DFT results

formula  symmetry  experiment  functional  remark  formation energy from the elements [eV atom⁻¹]
Ba3Sr2Ti5O15  C2/m, #12  -  r²SCAN  -  -3.4
orthorhombic PdSe2  Pbca, #61  -  RPBE  it relaxed far from the starting structure  -0.3
hexagonal Ti5Si3  -  formation enthalpy = -579 kJ/mol, or -0.75 eV/atom (hexagonal)  BEEF-vdW, with its ensemble's spread  -  -0.8
HoAu2  I4/mmm, #139  -  revPBE  -  -0.9
InCl3  C2/m, #12  formation enthalpy = -128.4 kcal/mol (298 K)  HSE  -  -1.2
β-Bi2Mo2O9  -  -  revPBE  -  -1.6
α-CuN3  -  formation enthalpy = 281 kJ/mol  vdW-DF3-opt2  -  0.5
CoPS3  C2/m, #12  -  HSE06+D3  D3 may have made this false  -0.6
BaGd2CuO5  Pnma, #62  -  GGA-PBEsol  -  -2.7
Ba2YInTe5  Cmc2_1, #36  -  r²SCAN  -  -1.6
orthorhombic GeS  -  formation enthalpy = -0.358 eV/atom (298 K)  BEEF-vdW, with its ensemble's spread  -  -0.3
YB6  Pm-3m, #221  -  revPBE  -  -0.4
hexagonal Na3Sb  P6_3/mmc, #194  formation enthalpy = -219.5 kJ/mol, or -0.5687 eV/atom (298 K)  rev-vdW-DF2  -  -0.5
α-BiTaO4  -  -  revPBE+D3  -  -2.2
zero-dimensional perovskite Cs4PbBr6  R-3c  -  vdW-DF3-opt2  -  -1.6
Na2Be4(B2O5)(BO3)2  P1  -  revPBE  -  -2.4
delafossite CuFeO2  R-3m, #166  formation enthalpy = -127.3 kcal/mol (single crystal, 298 K)  r²SCAN  -  -1.2
Cs2SnI6 double perovskite  -  -  SCAN  -  -1.0
tetragonal Ni3P  -  formation enthalpy = -210 kJ/mol (298 K, thermochemical tables)  r²SCAN  -  -0.4
perovskite LaRhO3  -  -  revPBE  -  -2.0
CaC2-type BaC2  -  formation enthalpy = -74.9 kJ/mol (298.15 K)  HSEsol  -  0.1
klockmannite CuSe  P6_3/mmc, #194  formation enthalpy = -33.5 kJ/mol, or -0.1736 eV/atom (powder, 298.15 K, EMF)  GGA-PBE  -  -0.1
Heusler Ni2TiIn  -  formation enthalpy = -114 kJ/mol (by high-temperature direct reaction calorimetry)  revTPSS  -  -0.4
C15 LaPt2  Fd-3m  -  BLYP  -  -1.1